DFT results

| Compound | Symmetry | Method | Result | observed |
|---|---|---|---|---|
| La6MgSc2 | C2/m, no. 12 | r2SCAN | computed bandgap energy 0.00 eV | - |
| As2MgNiO7 | P21/c, no. 14 | r2SCAN+U | ⟨q_Bader⟩(Mg) 1.78 e; ⟨q_Bader⟩(Ni) 1.42 e; ⟨q_Bader⟩(As) 2.88 e; ⟨q_Bader⟩(O) -1.28 e | - |
| Ga2MgPt3 | P6/mmm, no. 191 | r2SCAN | dNN(Pt–Ga) 2.57 Å; dNN(Mg–Pt) 2.76 Å | - |
| C7H4ONBr | P21, no. 4 | r2SCAN+rVV10 | average volume per atom 11.3 A^3/atom | volume = 11.71 Å³/atom (100 K, diffraction) |